Simulation summary

Compound  Symmetry  Case  Functional  Calculated band-gap energy [eV]  experimental value
zinc-blende cadmium sulfide  -  biaxial ε∥ = +1.5%, (110) plane  DFT-PBEsol  0.90  unstrained CdS (sphalerite, F-43m): band gap = 2.42 eV (298 K)
LuAlO3  C2/m  -  HSE06@PBE  6.24  -
MoW3  P2/m, no. 10  -1.5% strain applied along the [100] axis  TPSS  0.00  -
Zn3CdS3Se  R3m, no. 160  biaxial ε∥ = +2%, (0001) plane  PBEsol+D3(BJ)  1.23  -
Rh2O3(II)-type indium oxide  -  strained +2.25% in shear between [010] and [100]  HSE06@PBE  2.15  unstrained In2O3 (bixbyite, Ia-3): band gap = 2.9 eV
NbTaY2O8  Immm, no. 71  5 GPa  HSE06@PBE  4.39  -
Mo4SSe4Te3  P3m1, no. 156  biaxial ε∥ = +3%, (0001) plane  vdW-DF-cx  0.00  -
In4SeS3  P1, no. 1  -  DFT (LDA)  1.02  -
AgAlAs2P2  C2  at 1.5 GPa  HSE06@PBE  1.61  -
Cd2SSe  P3m1, no. 156  [0001] axis strained by +3%, remaining dimensions unchanged  hybrid DFT (HSE06)  1.20  -
TaScSr2O6  C2/c, no. 15  -  SCAN  3.94  -
rock-salt PbTe  Fm-3m  -  DFT-PBEsol  0.61  band gap = 0.31 eV (rock salt, 300 K)
cesium carbonate (Cs2CO3)  P6_3/mcm, no. 193  -  DFT (r2SCAN)  3.80  -
Cu2WS2Se2  P2  +4.5% uniaxial strain along [010]  GW (G0W0 from PBE)  1.87  -
MoWSe2Te2  P3m1, no. 156  -  HSE06@PBE  0.98  -
zinc-blende gallium nitride  F-43m, no. 216  biaxial ε∥ = +0.75%, (001) plane  HSE06@PBE  2.65  unstrained GaN (zincblende, F-43m): band gap = 3.3 eV (0 K, direct)
NaLiAl2O4  C2/m  +1.2% shear strain between [001] and [010]  DFT-PBEsol  5.55  -
Ga4PAs3  P3m1  at 6 GPa  TASK  1.75  Ga4PAs3 (alloy, F-43m): band gap = 1.72 eV (film, photoluminescence)
GaIn3Se3S  P3m1, no. 156  biaxially strained by +1.6% in the (0001) plane, cell otherwise fixed  HSE06@PBE  0.76  -
MoWS2Se2  P3m1  -  rev-vdW-DF2  0.60  MoWS2Se2 (alloy, P63/mmc): optical gap = 1.74 eV (nanostructure, UV-Vis absorbance)
Mo2S3Te  Pmn2_1, no. 31  -  HSE06@PBE  0.74  -
PbCdO2  P4mm, no. 99  4.5 GPa  DFT-PBE  1.09  -
PbGe3Se4  Pm  +1.5% biaxial strain in the (001) plane  B3LYP  1.84  -
Hg3SnS3Te  Pmm2, no. 25  -  DFT-PBEsol  0.00  -